Simulation summary

* calcium bismuth oxide (CaBiO3) (R3, #146), sodium replacing calcium (NaCa) (site 2 of 2), 25% Na: SCAN+rVV10 calculated widest gap near the Fermi level 1.726 eV, calculated gap between filled and empty levels 0.095 eV
* ZrGeO4 (I4_1/a, #88), lithium replacing zirconium (LiZr), 1 in 8: HSEsol calculated widest gap near the Fermi level 4.554 eV, calculated gap between filled and empty levels 0.102 eV, net spin moment of the cell 3 μB, largest spin moment on one atom 0.439 μB
* stibioclaudetite (SbAsO3) (P2_1/c, #14): HSE06+D3(BJ) calculated widest gap near the Fermi level 4.461 eV, calculated gap between filled and empty levels 4.461 eV
* BeGePAs (Cc, #9): HSE calculated widest gap near the Fermi level 1.389 eV, calculated gap between filled and empty levels 1.389 eV
* GaAlNP (Pmn2_1, #31): HSE calculated widest gap near the Fermi level 0.563 eV, calculated gap between filled and empty levels 0.563 eV
* YLuTa2O8 (C2): HSE06@PBE calculated widest gap near the Fermi level 6.009 eV, calculated gap between filled and empty levels 6.009 eV
* ZnIn2SiO6 (R-3), Ge substituting for Si, 1 in 4: GGA-PBEsol calculated widest gap near the Fermi level 1.585 eV, calculated gap between filled and empty levels 1.585 eV
* Pb6SSe2Te3 (P3m1, #156), indium replacing lead (InPb) (site 1 of 6), 1 in 18: r²SCAN+rVV10 calculated widest gap near the Fermi level 0.268 eV, calculated gap between filled and empty levels 0.000 eV
* BaMnS2O8 (R-3, #148): HISS calculated widest gap near the Fermi level 7.367 eV, calculated gap between filled and empty levels 7.367 eV, largest spin moment on one atom 4.519 μB
* wurtzite InAs (P63mc), Ag substituting for In, 1 in 18: HSE calculated widest gap near the Fermi level 0.235 eV, calculated gap between filled and empty levels 0.000 eV; vs measured: InAs (wurtzite, P63mc): band gap 0.44 eV (nanostructure, 300 K, polarized photocurrent spectroscopy)
* Cs-Li-Tl-Bi compound CsLiTlBi (R3m, #160), neutral bismuth self-interstitial (Bi_i), 32-atom cell: HSE calculated widest gap near the Fermi level 0.404 eV, calculated gap between filled and empty levels 0.000 eV
* silver aluminum oxide (AgAlO2) (P6_3/mmc, #194), vanadium replacing aluminum, 1 in 8: HSE (remark: doubtful) calculated widest gap near the Fermi level 2.200 eV; vs measured: undoped AgAlO2 (Pna21): band gap 2.95 eV (powder)
* cadmium zinc selenide (Cd3Zn4Se7) (R3, #146), mercury replacing cadmium (HgCd), 1 in 6: HSE calculated widest gap near the Fermi level 1.741 eV, calculated gap between filled and empty levels 1.741 eV
* Na2H2Ni3P2O10 (P-1, #2): HISS calculated widest gap near the Fermi level 6.212 eV, calculated gap between filled and empty levels 6.212 eV, largest spin moment on one atom 1.766 μB
* Cs2ZnP2Se6 (P-1, #2), iodine replacing selenium (ISe) (site 1 of 6), 1 in 24: RS-DDH (remark: doubtful) calculated widest gap near the Fermi level 1.295 eV, calculated gap between filled and empty levels 1.295 eV
* wolframite-type MgWO4 (P2/c, #13), strontium replacing magnesium (SrMg), 25% Sr: evGW@r²SCAN (remark: doubtful: differences from other cells or methods may come from unequal k-meshes, smearings or other settings) calculated widest gap near the Fermi level 6.128 eV, calculated gap between filled and empty levels 6.128 eV; vs measured: MgWO4 (P2/c): optical gap 4.17 eV (at an unstated temperature, by ultraviolet–visible spectroscopy, on a sample made by solid-state reaction)
* tin zinc selenide (SnZnSe2) (Pmmn, #59), neutral selenium vacancy (VSe) (4-fold site), 32-atom cell: PBE0 calculated widest gap near the Fermi level 0.921 eV, calculated gap between filled and empty levels 0.921 eV
* Fr2NaAlCl6 (Fm-3m), Pb substituting for Na, 1 in 4: r²SCAN calculated widest gap near the Fermi level 4.219 eV, calculated gap between filled and empty levels 0.000 eV
* TiSi7C8 (Cm, #8), neutral carbon vacancy (VC) (site 1 of 8), 32-atom cell: DD-RSH-CAM calculated widest gap near the Fermi level 1.246 eV, calculated gap between filled and empty levels 0.354 eV
* lithium chromium oxide (Li2CrO4) (R-3, #148): HSE calculated widest gap near the Fermi level 4.551 eV, calculated gap between filled and empty levels 4.551 eV
* In5GaAs2Sb4 (P1, #1), neutral arsenic-on-antimony antisite (AsSb) (site 4 of 4), 36-atom cell: PBE0+SOC (remark: doubtful) calculated widest gap near the Fermi level 0.800 eV, calculated gap between filled and empty levels 0.800 eV
* roquesite (CuInS2), lutetium replacing indium (LuIn), 1 in 8: GAM calculated widest gap near the Fermi level 0.669 eV, calculated gap between filled and empty levels 0.669 eV; vs measured: undoped CuInS2 (tetragonal, I-42d): band gap 1.5 eV (direct)
* MgSc2HfO6 (R3): r²SCAN calculated widest gap near the Fermi level 5.141 eV, calculated gap between filled and empty levels 5.141 eV
* ordered Cd0.5Zn0.5O (Cm, #8), tin replacing cadmium (SnCd) (site 4 of 4), 1 in 8: HSE calculated widest gap near the Fermi level 0.686 eV, calculated gap between filled and empty levels 0.000 eV
* M'-type YTaO4, tin replacing tantalum (SnTa), 1 in 4: r²SCAN+D3(BJ)-ATM calculated widest gap near the Fermi level 4.510 eV, calculated gap between filled and empty levels 0.000 eV; vs measured: YTaO4 (P2/c): optical gap 5.1 eV (at an unstated temperature, from absorption and luminescence, on a powder)
* ordered WS1.5Te0.5, tantalum replacing tungsten (TaW) (next to 5 S and 1 Te) in a sheet, 1 in 12: HSE calculated widest gap near the Fermi level 1.674 eV, calculated gap between filled and empty levels 0.000 eV
* BaLaCuSe3 (Pnma), Ca substituting for La, 1 in 8: HSE calculated widest gap near the Fermi level 1.946 eV, calculated gap between filled and empty levels 0.000 eV
* BaPdI4O12 (P1), neutral O vacancy (site 4 of 12), 36-atom cell: HSE12s calculated widest gap near the Fermi level 3.246 eV, calculated gap between filled and empty levels 3.246 eV; vs measured: undoped BaPdI4O12 (P1): band gap 1.97 eV (UV-vis diffuse reflectance)
* cuprite (Cu2O), chromium replacing copper (CrCu), 1 in 16: GW (G₀W₀@r²SCAN) calculated widest gap near the Fermi level 0.476 eV, calculated gap between filled and empty levels 0.476 eV; vs measured: undoped Cu2O (Pn-3m): band gap 2.2 eV (direct)
* ScSbSe2Te (P1, #1), lead replacing antimony (PbSb) (next to 6 Se), 1 in 6: LDA calculated widest gap near the Fermi level 0.288 eV, calculated gap between filled and empty levels 0.000 eV
* wurtzite CdTe (P63mc), Ga substituting for Cd, 1 in 18: HSE (remark: doubtful: the moment doesn't fit the electron count, so bands are partly filled on this k-mesh) calculated widest gap near the Fermi level 0.988 eV, calculated gap between filled and empty levels 0.000 eV, net spin moment of the cell 0.750 μB, largest spin moment on one atom 0.191 μB; vs measured: CdTe (P63mc): band gap 1.47 eV (film, UV-Vis absorption)
* strontium indium tin oxide (SrIn2SnO6) (R3, #146), calcium replacing strontium (CaSr), 1 in 4: optB88-vdW calculated widest gap near the Fermi level 1.465 eV, calculated gap between filled and empty levels 1.465 eV